First-principles data

We ran SevenNet-0 (machine-learned potential) on trigonal YOF (pressure: 10 GPa) and found that its average volume per atom is 12.6 Å3/atom. In experiments on YOF (R-3m) at ambient pressure, the volume is 13.10 Å³/atom (diffraction). When ScAlN2 in P3m1 is calculated with hybrid DFT (HSE06), the theoretical bandgap is 4.57 eV. When HgZnSTe in R3m is calculated with PET-OMat-S (machine-learned potential), the formation energy from the elements is -0.35 eV per atom. We ran DFT-PBE on zinc-blende GaSb (biaxially strained by +1% in the (001) plane) and found that its theoretical bandgap is 0.00 eV. In the lab, unstrained GaSb (zinc blende, F-43m) shows a band gap of 0.73 eV (300 K, direct). When hexagonal La$_{2}$O$_{2}$S in P$\bar{3}$m1, no. 164 is calculated with DFT-PBEsol, the electron band mass is 0.92 m₀. We ran DFT (r2SCAN) on cubic CdTe (-1.5% [001] uniaxial strain) and found that its electron band mass is 0.09 m₀. Measurements on unstrained CdTe (zincblende, F-43m) find an electron mass of 0.11 m_e (300 K). We ran DFT (r2SCAN) on Ti$_{2}$CuRu in P4/mmm, no. 123 (using the RuCuAl$_{2}$ cell parameters) and found that its room-temperature resistivity is 39.1 μΩ·cm. We ran DFT-PBEsol on Al$_{3}$CuPtCo in P4mm, no. 99 and found that its average volume per atom is 12.8 Å3/atom.